With vdW-DF-cx, we obtain for the (0 0 1) ordered In0.5Ga0.5Bi surface [P-4m2] (14.3 Å film) (remark: doubtful) a mean density of states in a window of roughly ±0.2 eV centred on EF of 0.288 states/eV per atom.
In experiments on GaAl2N3 (alloy, P63mc), the band gap is 4.87 eV (film, optical transmittance and reflectance). With HSE06 hybrid DFT, we obtain for gallium aluminum nitride (GaAl2N3) [P-3m1] a calculated largest energy gap near the Fermi level of 4.310 eV and a calculated HOMO-LUMO gap of 4.310 eV.
When Mg0.25Zn0.75O (alloy, P63mc) is measured, the band gap is 3.83 eV (film, optical absorption). Calculations on a substitutional Cu impurity at the Mg site (Cu_Mg) in ordered Mg0.25Zn0.75O [P3m1] (1 in 4) with HSE06 hybrid DFT (remark: doubtful) yield a calculated largest energy gap near the Fermi level of 2.774 eV.
With DFT (PBE), we obtain for a neutral Ga monovacancy (V_Ga) in a sheet of gallium sulfide (GaS) (36-atom cell) a total spin moment per cell of 1 μB and a highest spin moment of any atom of 0.141 μB.
With PET-OMat-S (machine-learned potential), we obtain for the (010) surface of Fe4Ni [Fmmm] (5.9 Å film) a surface energy γ of 2.38 J m-2.
Calculations on the (0 0 1) orthorhombic perovskite NaTaO3 surface [Pnma] (8.3 Å film) with DFT (PBE) yield a surface energy γ of 1.10 J m-2.
With DFT (PBEsol), we obtain for Bi substituting for Nb in HfNbN2 [P-3m1] (1 in 8) (remark: doubtful: it includes the strain energy of another functional's geometry) an energy of substitution of 6.57 eV.
With DFT (PBE), we obtain for substitutional Fe (Fe_Co) (site 2 of 2) in dhcp Co [P63/mmc] (2.78% Fe) a lattice parameter a of 2.492 Å, a cell parameter along the c axis of 8.092 Å, an average bond length at the dopant site (12 nearest neighbors) of 2.503 Å and a volume change per atom of 0.352 %.
With rev-vdW-DF2, we obtain for a free-standing 2D crystal of tantalum tungsten sulfide (TaWS4) [Cm] (3 layers) a vacuum work function of 5.93 eV.
Calculations on a neutral H interstitial in HfTa4C5 [C2/m] (30-atom cell, from the pure elements) with DFT (PBEsol) yield an E_f of 1.72 eV.
Calculations on ordered BeZn3S3Te0.5Se0.5 [Pm] with DFT (PBEsol) yield a density of 4.333 g cm⁻³, an average nearest-neighbor distance of 2.294 Å, a lattice parameter a of 6.560 Å, a unit cell dimension b of 3.790 Å, a cell parameter along the c axis of 12.66 Å and a cell angle beta (conventional cell) of 100.0 deg.
Calculations on the (010) surface of SnGeS2 [Cm] (4.0 Å film) with PET-OMAD-S (machine-learned potential) yield a surface energy γ of 0.20 J m-2.
Calculations on ordered Al0.5Ga0.5BN2 [Amm2] with HSE06@PBE yield a calculated bandgap of 4.47 eV.
Calculations on the (0001) surface of hcp La [P63/mmc] (6.0 Å film) with rev-vdW-DF2 yield a mean density of states in a window of roughly ±0.2 eV centred on EF of 1.568 states/eV per atom.
Experiment gives KCl (Fm-3m) an ionisation energy of 8.6 eV (slow-electron absorption). With DFT-LDA, we obtain for the (1 1 0) CsCl-type KCl surface (10.6 Å film) an E_vac − E_VBM of 5.79 eV.
With DFT (PBEsol), we obtain for Mg2Zn3Te5 [Imm2] a calculated direct band gap of 1.543 eV.
With DFT (PBE), we obtain for Nb4CNS2 [P-3m1] a calculated bandgap of 0.00 eV.
With HSE06 hybrid DFT, we obtain for titanium vanadium oxide (TiVO4) [Pmn21] a net magnetization of 0.17 μB per atom.
With DFT (PBEsol), we obtain for a neutral C monovacancy (V_C) (5-fold site) in potassium lanthanum carbide (KLaC4) [C2] (24-atom cell, from the pure elements) an E_f of 2.34 eV.
Calculations on the (11-20) surface of RuNi [R-3m] (7.8 Å film) with DFT (PBEsol) yield a mean density of states in a window of roughly ±0.2 eV centred on EF of 1.807 states/eV per atom.
With DFT (PBEsol), we obtain for La substituting for Y in C14 YOs2 [P63/mmc] (1 in 12) a mean density of states in a window of roughly ±0.4 eV centred on EF of 0.937 states/eV per atom.
Calculations on the (0 1 0) surface plane of lanthanum yttrium scandium oxide (LaYSc2O6) [Cm] (5.2 Å film) with TPSS yield a calculated direct band gap of 3.075 eV.
With DFT (PBE), we obtain for ordered In0.4Ga0.4Al0.2Sb [Cm] an average volume per atom of 32.5 Å³/atom.
With DFT (PBEsol), we obtain for a substitutional N impurity at the C site (N_C) (site 1 of 5) in tin carbide (SnC) [P3m1] (20% N) (remark: doubtful) a total spin moment per cell of 0.000 μB and a highest spin moment of any atom of 0.000 μB.